DFT results

Calculations on SrPtGe$_2$ (R$\bar{3}$m, #166) with HSEsol yield a theoretical band gap of 0.0 eV.
With HISS, we obtain for SrRuTeO$_6$ (P312, #149) (-0.75% (0001) biaxial strain) a theoretical band gap of 3.0 eV.
With DFT-LDA, we obtain for CaFeSb2 (P4/nmm) a theoretical band gap of 0.0 eV.
Calculations on IrSi$_2$ (Fm$\bar{3}$m, #225) with sX-LDA yield a theoretical band gap of 0.0 eV.
With r²SCAN, we obtain for Cu$_2$CdSiTe$_4$ (Aem2, #39) a theoretical band gap of 0.0 eV.
Calculations on C$_8$H$_4$N$_2$ (P2$_1$/c, #14) (under 1.5 GPa) with rVV10 yield a theoretical band gap of 2.9 eV.
Calculations on rorisite (CaFCl) (P4/nmm, #129) (+2.4% biaxial (001) strain at constant perpendicular cell length) with GW (G₀W₀@LDA) yield a theoretical band gap of 8.6 eV.
Calculations on Sc2FeZn4Ge2 (I4/mmm) (spins alternating (001) planes) with HSE yield a theoretical band gap of 0.0 eV.
Calculations on Cu4InGaAl2S8 (Amm2) (uniaxial ε_[100] = +2%, ε⊥ = 0) with PBE0-1/3 yield a theoretical band gap of 3.2 eV.
Calculations on BaCaHgAs$_2$ (Cmc2$_1$, #36) with HSEsol yield a theoretical band gap of 0.7 eV.
Calculations on Sr$_2$LaTaO$_6$ (R$\bar{3}$, #148) (at the lattice parameters of Ca$_2$LaTaO$_6$) with r²SCAN yield a theoretical band gap of 4.4 eV.
With DFT-LDA, we obtain for TiSiO$_4$ (I4$_1$/a, #88) (under uniaxial strain of +3% in the [110] direction) a theoretical band gap of 2.3 eV.
Calculations on Mg$_3$Zn$_3$S$_4$Se$_2$ (P3m1, #156) (under uniaxial strain of -2% in the [1$\bar{1}$00] direction) with HSE yield a theoretical band gap of 3.0 eV.
With r²SCAN, we obtain for BaTa$_4$C$_6$ (P4/mmm, #123) (under uniaxial strain of +1% in the [110] direction) a theoretical band gap of 0.0 eV.
With MGGAC, we obtain for WMoIr2Co4 (Amm2, #38) a theoretical band gap of 0.0 eV.
Calculations on Sc$_5$GaTe$_4$ (I4/m, #87) (under 2 GPa) with r²SCAN-L yield a theoretical band gap of 0.0 eV.
Calculations on bcc SF$_6$ (Im$\bar{3}$m, #229) (under 8 GPa) with LC-ωPBE yield a theoretical band gap of 15.6 eV.
Calculations on TlInO$_2$ (Ima2, #46) with WC yield a theoretical band gap of 1.7 eV.
With HSE, we obtain for Ca$_3$PSb (Pmmn, #59) a theoretical band gap of 1.3 eV.
With DFT-LDA, we obtain for Nb2SbO7F (Cmmm) a theoretical band gap of 1.2 eV.
With HSE, we obtain for Ge3Sn3Si2 (Cm) (+0.5% biaxial strain in the (001) plane) a theoretical band gap of 0.7 eV.
With GW (G₀W₀@HSE06), we obtain for Li$_2$CuTaSe$_2$S$_2$ (Fmm2, #42) a theoretical band gap of 2.3 eV.
Calculations on Sc$_2$S$_3$ (Fddd, #70) with r²SCAN yield a theoretical band gap of 1.4 eV. In the lab, it shows a band gap of 2.78 eV.
With HSE, we obtain for Ni6CoSi7 (P4/mmm) (-1% biaxial strain in the (100) plane) a theoretical band gap of 0.0 eV.
Calculations on RbTaH$_6$ (Pmmm, #47) (under 2.5 GPa) with r²SCAN+D3(BJ) yield a theoretical band gap of 0.0 eV.
With GGA-PBEsol, we obtain for LaTaO$_4$ (I4$_1$/a, #88) (under 20 GPa) a theoretical band gap of 4.3 eV.
Calculations on Hf$_2$Rh$_6$C (Fm$\bar{3}$m, #225) with WC yield a theoretical band gap of 0.0 eV.
With r²SCAN, we obtain for B20 CoGe (P2$_1$3, #198) (-0.75% (111) biaxial strain) a theoretical band gap of 0.0 eV. In experiments on unstrained CoGe (P213), the band gap is 0 eV (metallic, no gap).
With HSE, we obtain for AlAgMo2O8 (P-3m1) a theoretical band gap of 4.9 eV.
With HSE, we obtain for CaCr$_2$S$_4$ (P2/m, #10) (magnetic configuration: parallel) a theoretical band gap of 1.8 eV.
Calculations on C7F5N (Pc) with rSCAN yield a theoretical band gap of 4.0 eV.
Calculations on Pr$_2$CuN$_3$ (Immm, #71) with PBEsol+U yield a theoretical band gap of 0.0 eV.